At the HSE12s level, LaPt₃Al₂ in P6/mmm (shear strain of +2.25% between the [0001] and [11-20] directions) shows a calculated band gap of 0.0 eV.
At the r2SCAN+D3(BJ)-ATM level, ordered Cs₂CdSe₀.₅S₁.₅ in Cm shows a calculated band gap of 2.8 eV.
According to HISS, ordered AlP₀.₂₅As₀.₅Sb₀.₂₅ in P-4m2 (constrained to the Ga₄PAs₂Sb lattice) has a calculated band gap of 1.9 eV.
At the HSE06 level, ordered Mg₀.₅Cd₀.₂₅Zn₀.₂₅Se in P-4m2 (+2% equibiaxial strain in (110)) shows a calculated band gap of 2.5 eV.
At the HISS level, ordered W₀.₅Mo₀.₅Se₂ in Cm (at 4 GPa) shows a calculated band gap of 1.3 eV. Measurements on W0.5Mo0.5Se2 (monolayer, P63/mmc) find an optical gap of 1.65 eV (monolayer, 12 K, photoluminescence).
According to HSE06, ZrMo3CN3 in P3m1 (on the lattice of TiMo3CN3) has a calculated band gap of 0.0 eV.
According to PBEsol+D3(BJ), ordered Mg₀.₂₅Zn₀.₇₅O in P-43m (at 8 GPa) has a calculated band gap of 1.4 eV. As measured, Mg0.25Zn0.75O (alloy, P63mc) has a band gap of 3.83 eV (film, optical absorption).
According to mBJ, In₂SnS in I-42d (-1.5% equibiaxial strain in (001)) has a calculated band gap of 0.3 eV.
According to PBEsol, InTaO4 in Cmmm (+2% uniaxial strain along [100]) has a calculated band gap of 2.3 eV.
At the HSE06 level, HfSnSe3Te in P3m1 shows a calculated band gap of 0.0 eV.
At the HSE06 level, wolframite-type MgWO4 in P2/c (+0.8% biaxial strain in the (001) plane) shows a calculated band gap of 4.8 eV. As measured, unstrained MgWO4 (wolframite, P2/c) has a band gap of 4.06 eV (direct, optical absorption).
At the HSE06 level, Hf₃Te₅Se in R3 (constrained to the Ti₃Te₅Se lattice) shows a calculated band gap of 0.0 eV.
At the PBEsol+D3(BJ) level, CaZn₃SeTe₃ in R3m (+1.6% equibiaxial strain in (0001)) shows a calculated band gap of 1.2 eV.
According to r2SCANh, KCu₂NbS₄ in Ama2 has a calculated band gap of 2.7 eV.
At the HSE06 level, BaLaZn₂Ga₂ in P-3m1 shows a calculated band gap of 0.0 eV.
According to GFN1-xTB (tight binding), B2AsP in R3m (4 + 4 superlattice) has a calculated band gap of 1.5 eV.